First-principles data

At the HISS level, ZnV2N (10-10) (#194) (12.4 Å thick) shows an average DOS within approximately ±0.2 eV of the Fermi level of 0.390 states/eV per atom.

According to LDA+U, CuLuO3 (#167) has a V/N of 9.9 A^3/atom.

At the HSE06 level, Ru substituting for Ir in IrNi7 (Fm-3m) (1 in 4) (remark: doubtful: the cell isn't fully relaxed) shows a substitution energy of 1.84 eV.

According to r²SCAN+SOC, Nb2CSb (11-20) (#166) (11.4 Å thick) (remark: doubtful: it includes the strain energy of another functional's geometry) has a γ_surf of 1.91 J m⁻².

At the PBEsol level, a (10-10) film of Hf2ZnC (about 8 Å thick (on the ordered crystal's own axes)) shows an average DOS within approximately ±0.2 eV of the Fermi level of 0.691 states/eV per atom.

According to PBEsol, a bismuth dopant on a tellurium site (next to 1 Ag, 1 Cu and 2 In) in In4CuAg3Te8 (#81) (1/16 substitution) has a substitution energy of 1.13 eV.

At the PBEsol level, Na3As-type sodium phosphide (10-10) (12.8 Å thick) shows a workfunction of 3.05 eV.

At the HSE03 level, a neutral selenium-on-gallium antisite defect in GaY4TeSe2 (#10) (supercell of 32 atoms) shows an average DOS within approximately ±0.4 eV of the Fermi level of 0.324 states/eV per atom.

According to HSE06, Ti4SnN2O (P-6m2) has an average DOS within approximately ±0.4 eV of the Fermi level of 0.410 states/eV per atom.

Measurements on Ag2GeS3 (Cmc21) find an optical gap of 2.04 eV (extrapolated as for an indirect gap, at an unstated temperature, by diffuse reflectance, on a polycrystalline sample). At the PBEsol level, a bismuth dopant on a germanium site in Ag2GeS3 (#36) (1/6 substitution) shows a calculated width of the largest electronic gap close to EF of 0.468 eV and a calculated highest occupied to lowest unoccupied eigenvalue gap of 0.000 eV.

According to PBEsol, FePt5 (P-62m) has a V/N of 14.7 A^3/atom.

According to PBEsol, a neutral cadmium self-interstitial in Pd3CdO4 (#223) (supercell of 32 atoms) has an average DOS within approximately ±0.4 eV of the Fermi level of 0.252 states/eV per atom.

At the HSE06 level, a neutral vacant gold site in InAg2Au (#164) (vs. pure elements, 36 atoms/cell) (remark: doubtful: it includes the strain energy of another functional's geometry) shows a formation enthalpy of 0.88 eV.

According to r²SCAN+rVV10, a neutral Se-on-S antisite in Ga4Se3S (C2/m) (32-atom cell, from the pure elements) has a formation enthalpy of 0.28 eV.

At the r²SCAN level, a tin dopant on a silicon site in Ag2SiSeTe2 (#8) (1/6 substitution) shows a lattice parameter a of 7.531 angstrom, a lattice constant b of 13.22 angstrom, a c of 6.974 angstrom, a doped-site bond distance d_avg, averaged over the 4 nearest neighbours of 2.690 angstrom and an atomic volume change ΔΩ/Ω0 of 1.788 %.

At the HSE06 level, a nitrogen dopant on an oxygen site (next to 3 Nb) in NbTaO5 (#11) (10% N doping) shows a calculated width of the largest electronic gap close to EF of 0.456 eV, a calculated highest occupied to lowest unoccupied eigenvalue gap of 0.456 eV, a total spin magnetic moment of the cell of 1 μB and a maximum local spin moment of 0.574 μB.

At the r²SCAN level, the (001) surface of TiW2 (I4/mmm) (4.7 Å film) shows a γ_surf of 4.20 J m⁻².

According to PBEsol, Au2ThSi2 (100) (#139) (8.6 Å thick) has a workfunction of 4.42 eV.

At the r²SCAN level, Zr2HfC3 (110) (#139) (9.3 Å thick) shows a calculated band gap Eg of 0.00 eV.

According to HSE06, a lutetium dopant on an yttrium site in AlZnCuY3Mg3 (#174) (1/9 substitution) has an average DOS within approximately ±0.4 eV of the Fermi level of 0.575 states/eV per atom.

At the r²SCAN+SOC level, Nb3Zr2Hf2N7 (#12) shows an average DOS within approximately ±0.4 eV of the Fermi level of 0.349 states/eV per atom.

According to LDA, a neutral vacant titanium site (11-fold site) in ZnTi6Te2 (#189) (vs. pure elements, 27 atoms/cell) has a formation enthalpy of 1.53 eV.

At the PBEsol level, Sc2Hf3N4 (P-3m1) (remark: without LO-TO splitting) shows a highest phonon wavenumber at q = 0 (without LO–TO splitting) of 581 1/cm.

According to HSE06, Zn substituting for Cu (site 1 of 3) in Cu5In (Cmmm) (1 in 30) has an average DOS within approximately ±0.4 eV of the Fermi level of 0.241 states/eV per atom.

According to PET-OMat-S (machine-learned potential), a neutral vacant scandium site (next to 3 Al, 7 Ga and 3 Pt) in ordered ScPtGa1.5Al0.5 (#8) (vs. pure elements, 32 atoms/cell) has a formation enthalpy of 2.82 eV.

According to PBEsol, ordered In0.5Al0.5Se (11-20) (#160) (9.3 Å thick) has an ionization energy of 4.85 eV.

At the PBEsol level, a neutral phosphorus self-interstitial in AsP3 (#146) (36-site supercell, μ_P at the P-rich limit) shows a formation enthalpy of 1.68 eV.

According to HSEsol+SOC, Au2Nb (10-10) (#191) (12.0 Å thick) (remark: doubtful: it includes the strain energy of another functional's geometry) has a γ_surf of 2.52 J m⁻².

At the r²SCAN level, Sc2Ti2CBi2 (#139) shows an average DOS within approximately ±0.2 eV of the Fermi level of 0.727 states/eV per atom.

At the r²SCAN level, ordered Cd0.25Zn0.75S0.75Se0.25 (010) (#8) (7.8 Å thick) shows an ionization energy of 6.35 eV.

At the PBEsol+DMFT level, PdPt3Fe4 (#2) shows a largest lasting magnetic moment of any d shell in the paramagnetic regime of 2.738 μB and a largest instantaneous d-electron local moment of 2.914 μB.

At the PBEsol level, a ruthenium dopant on an indium site (site 1 of 4) in ordered InP0.875As0.125 (#47) (1/16 substitution) shows a substitution energy of -0.01 eV.